Simulation summary

NiB (space group Cmcm), (100) surface, 4.3 Å film by PBE → electron work function 4.82 eV
6R-tantalum(IV) sulfide, sheet, 1 layer by rev-vdW-DF2 → electron work function 6.11 eV; vs experimental value: TaS2 (P63/mmc): work function 5.6 eV
tetragonal platinum dibismuthide (space group I4/mmm), (100) surface, 6.8 Å film by PBEsol → electron work function 4.38 eV
trigonal Co2Fe (space group P-3m1), (0001) surface, 12.3 Å film by PBEsol → electron work function 5.11 eV
trigonal yttrium monobromide (space group P-3m1), sheet, 1 layer by rVV10 → electron work function 4.75 eV
graphite (carbon) (space group P63/mmc), sheet, 2 layers by HSE06 (remark: doubtful) → electron work function 4.29 eV; vs experimental value: C (graphene, P63/mmc): work function 4.5 eV (monolayer, UPS)
MnP-type nickel germanide, (010) surface, 3.5 Å film by PBE+rVV10L → electron work function 4.89 eV
monoclinic PdPtTe4 (space group P21/c), (001) surface, 13.3 Å film by PBEsol → electron work function 4.61 eV
tetragonal SeTe (space group P4/mmm), (110) surface, 17.2 Å film by PBEsol → electron work function 4.68 eV
hexagonal Sn2W (space group P6222), (0001) surface, 10.0 Å film by HSEsol (remark: doubtful: the k-mesh, or the interpolation on it, may be too coarse) → electron work function 4.15 eV
orthorhombic nickel monosilicide (space group Pmmn), (110) surface, 8.9 Å film by rSCAN → electron work function 4.91 eV; vs experimental value: NiSi (Pnma): work function 4.84 eV
monoclinic MoSe4Ta (space group Cm), sheet, 2 layers by r²SCAN+rVV10 → electron work function 5.66 eV
tetragonal titanium diantimonide (space group I4/mcm), (101) surface, 6.5 Å film by r2SCAN → electron work function 4.45 eV
half-Heusler AuLuSn, (110) surface, 7.0 Å film by PBEsol → electron work function 4.22 eV
tantalum monocarbide, (110) film, about 8 Å thick by r2SCAN → electron work function 3.92 eV
face-centered cubic gold, (111) surface, 11.7 Å film by PBE → electron work function 5.33 eV; vs experimental value: work function 5.3 eV (single crystal, (111) face)